DFT results

compound  space group  case  theory  remark  result  observed
Mg2CdC3N6  C2/m, No. 12  -  DFT-LDA  doubtful  mean electron mass 1.12 electron masses  -
ordered InSe0.25S0.75  Cm, No. 8  under biaxial strain of +0.5% in the (100) plane  r2SCAN50  -  calculated band gap 3.58 eV  -
zinc-blende InSb  F-43m  +1.5% biaxial strain in the (111) plane  r2SCAN meta-GGA  -  volume 36.0 Å³ per atom  unstrained InSb (F-43m): volume = 33.98 Å³/atom (diffraction)
Cd2SSe  I41/amd  at 2 GPa  DFT (PBEsol)  -  volume 20.5 Å³ per atom  -
HfSeS  P2/m  -  PET-OMat-S+D3(BJ) (machine-learned potential)  -  mean lattice thermal conductivity at 300 K 6.890 W/(m K); mean lattice thermal conductivity at 300 K with a single isotope of each element 6.942 W/(m K)  -
Li3GdAs2  P-3m1, No. 164  -  PBE0  -  volume 17.6 Å³ per atom  -
Ag2ZnIn  I-4m2  -  DFT-LDA  -  density of states within about 0.2 eV of the Fermi level 0.319 states/eV per atom; mean Fermi velocity 9.343 10⁵ m/s  -
Fr2TlGaCl6  Fm-3m, No. 225  -  HSE06 hybrid DFT  -  lowest optical phonon at the zone centre (negative if imaginary) 24.15 cm⁻¹  -
NbIrPb  F-43m, No. 216  -  N12-SX  -  calculated smallest direct gap 2.177 eV  -
B2PAs  Pmc2_1, No. 26  under biaxial strain of +2.4% in the (001) plane  DFT (PBEsol)  -  energy relative to the unstrained cell 18.20 meV/atom; mean in-plane stress, positive in tension 9.252 GPa  -
PdAuIn  Imma, No. 74  -  PET-OMat-S (machine-learned potential)  -  shear modulus (Hill average) 35.57 GPa; Young's modulus (Hill average) 94.24 GPa; Poisson's ratio (Hill average) 0.325; longitudinal speed of sound in a polycrystal 3.563 km/s; transverse speed of sound in a polycrystal 1.816 km/s; elastic Debye temperature 218.0 K  -
IrNiGeSi  Pmn21  -  MS-PBEl  -  calculated band gap 0.00 eV  -